First-principles data

Calculations on CdBe4S2Se3 (Imm2) (uniaxial strain ∥ [010]: -1.5%) with DFT (PBEsol) (remark: without LO-TO splitting) yield a highest optical phonon frequency at Γ of 605 cm⁻¹. Calculations on the chromium selenide CrSe2 (Pa-3) with DFT (PBEsol) (remark: without LO-TO splitting) yield a highest optical phonon frequency at Γ of 266 cm⁻¹. Calculations on Cd4STe3 (R3m) with DFT-LDA yield a volume per atom of 31 Å³/atom. Calculations on the lutetium nickel fluoride LuNiF6 (R-3) (fixed LuRhF6 cell) with r2SCAN meta-GGA (remark: doubtful) yield a softest optical mode frequency at q = 0 (negative if unstable) of 108.2 cm⁻¹. With optB86b-vdW, we obtain for intermetallic Mn3FeNi2 (P4/mmm) a near-Fermi-level density of states (DOS, window half-width ≈ 0.4 eV) of 1.041 states/eV per atom, a spin polarization around the Fermi energy of 11.64 % and a largest on-site spin moment of 3.358 μ_B. With DFT (PBEsol), we obtain for Ca2Au2PSb (P3m1) (under an applied pressure of 4 GPa) a unit cell dimension a of 4.421 Å, a c-axis length of 7.368 Å, a D_calc of 8.347 g/cm³ and a mean NN distance of 2.731 Å. With HSE06 hybrid DFT, we obtain for intermetallic CuAl5 (C2/m) a softest optical mode frequency at q = 0 (negative if unstable) of 103.1 cm⁻¹. With PET-MAD-S 1.6 (machine-learned potential), we obtain for TaNi (P4/nmm) (+0.75% biaxial strain in the (001) plane) an energy difference ΔE with respect to the unstrained lattice of 1.865 meV per atom and a ⟨σ_∥⟩ (tension positive) of 2.805 GPa. With r²SCAN+rVV10, we obtain for the hafnium titanium nickel germanide HfTiNi2Ge4 (P4mm) (remark: doubtful: it includes the strain energy of another functional's geometry) an enthalpy of formation of -0.5 eV per atom. With PET-MAD-S 1.6 (machine-learned potential), we obtain for intermetallic Mg4Al (I4/m) an enthalpy of formation of 0.0 eV per atom. With r2SCAN meta-GGA, we obtain for orthorhombic SnS (Pnma) (under biaxial strain of +1.5% in the (001) plane) a volume per atom of 26 Å³/atom. When unstrained SnS (Pnma) is measured, the volume is 24.54 Å³/atom (diffraction). Calculations on the zirconium palladium silicide Zr2PdSi2 (Immm) with DFT (PBEsol) (remark: without LO-TO splitting) yield a highest optical phonon frequency at Γ of 444 cm⁻¹.